HSE06+D3 run on SiSSe (space group Ima2, #46) finished: atomic volume = 28.3 Å³ per atom
TPSS run on Au2GeTe3 (space group Imm2) finished: DOS within ~0.2 eV of EF = 0.251 states/eV per atom
r²SCAN run on alpha-Zn2V2O7, (001) plane strained biaxially by +2% finished: lowest optical phonon frequency at Γ (imaginary shown as negative) = 76.72 1/cm, mean electronic dielectric constant ε∞ = 4.069, static refractive index n(0) averaged over directions = 2.017
r²SCAN run on ScLu2AlO6 (space group C2/m) finished: harmonic average of the effective mass of holes over crystal directions = 1.269 m0
HSE06 run on Ba4SeS3I4 (space group C2, #5) finished: average S nearest-neighbor distance = 2.146 Å, average Se nearest-neighbor distance = 2.238 Å
r²SCAN run on titanium tin carbide Ti2SnC (space group R3m, #160), using the Ti2GaC cell parameters finished: DOS within ~0.2 eV of EF = 0.374 states/eV per atom, avg. Fermi velocity vF = 5.188 10⁵ m/s
PBEsol run on Ca2Mn2Ge2C (space group C2/m) finished: DOS within ~0.2 eV of EF = 0.653 states/eV per atom, spin polarisation of the electronic states near the Fermi level = -42.55 %, G_VRH = 53.77 GPa, Young's modulus E in the Hill approximation = 132.2 GPa, maximum spin magnetic moment on a single atom = 1.120 Bohr magnetons, Poisson's ratio νH in the Hill approximation = 0.229
mBEEF run on cesium sodium molybdenum fluoride Cs2NaMoF6 (space group Fm-3m, #225) finished: atomic volume = 17.8 Å³ per atom
r²SCAN+SOC run on BePb4SSe4 (space group R3m) finished: CBM effective mass = 0.78 m0
PBEsol run on MgAgSb (space group F-43m) finished: DOS within ~0.4 eV of EF = 0.161 states/eV per atom, G_VRH = 19.59 GPa, Young's modulus E in the Hill approximation = 53.57 GPa, second-order elastic constant C11 = 79.33 GPa, second-order elastic constant C12 = 61.41 GPa, second-order elastic constant C44 = 32.82 GPa [experiment: MgAgSb (I-4c2): Young's modulus = 55 GPa (polycrystal, nanostructure, indentation)]
r²SCANh+SOC run on strontium selenide SrSe3 (space group Pc, #7) finished: theoretical energy gap = 1.34 eV
PBEsol run on LaCu2B2C (space group I4/mmm, #139) finished: in-plane ρ0 × λ (⊥ c) = 10.87 10⁻¹⁶ Ω m², ρ0 × λ (∥ c) = 11.69 10⁻¹⁶ Ω m², Poisson's ratio νH in the Hill approximation = 0.300, speed of sound (longitudinal, polycrystalline) = 5.787 km s⁻¹, vt (polycrystal) = 3.093 km s⁻¹, Debye temperature from elastic constants = 447.6 K